DFT results

With BEEF-vdW, we obtain for Pd2SnRuTe6 (P2/m) (compare: mixture) a formation energy calculated with the BEEF-vdW functional of -0.272 eV per atom, a standard deviation σ_BEEF of the formation energy E_f of 0.075 eV per atom, an ensemble spread of the energy of decomposition into competing phases of 5 meV atom⁻¹ and a fraction of ensemble samples in which its formation from the competing phases is energetically favourable of 0.00 %.

With HSE06+D3, we obtain for KMgZnSbTe (Pnma) a computed Eg (direct) of 1.21 eV, a mass per unit volume of 4.42 g/cm^3 and an energy relative to the most stable decomposition products of 30 meV atom⁻¹.

With r2SCAN+U, we obtain for Ca3ZnCoO6 (Cmcm) a computed Eg (direct) of 0.95 eV.

Calculations on NiTi2V2N3 (P21/m) with r2SCAN yield a volume of 10 Å³/atom.

With r2SCAN, we obtain for BiPt2O4 (I41/a) a bulk modulus K of 166 GPa.

Calculations on fluorite-type vanadium dihydride (ISPIN = 1) with r2SCAN yield a volume of 6 Å³/atom. When VH2 (Fm-3m) is measured, the volume is 6.49 Å³/atom (diffraction).

With r2SCAN+U, we obtain for Li3MnNb3O7 (P3m1) a net magnetization of 0.0 μ_B/atom.

Calculations on potassium cyanide (P4/mmm) with r2SCAN yield a volume of 25 Å³/atom.

Calculations on hexagonal monocalcium aluminate with r2SCAN yield a net magnetization of 0.0 μ_B/atom.

Calculations on the (001) CuV8O20 surface (P-1) with r2SCAN yield a γ_surf of 0.2 J m⁻².

Calculations on Al2RuVO6 (C2) with r2SCAN+U yield a site magnetic moment (max.) of 1.41 μ_B, a volume magnetization μ0M of 0.13 T, a magnitude of the spin polarization at the Fermi level of 100 % and an energy of the lowest non-ferromagnetic order relative to the ferromagnetic state of 18 meV per magnetic atom.

With HSE06+D3, we obtain for MoBr3 (R-3c) a computed Eg (direct) of 2.34 eV and a mass per unit volume of 5.56 g/cm^3. As measured, MoBr3 (hexagonal, P63/mcm) has a density of 4.89 g/cm³ (298 K).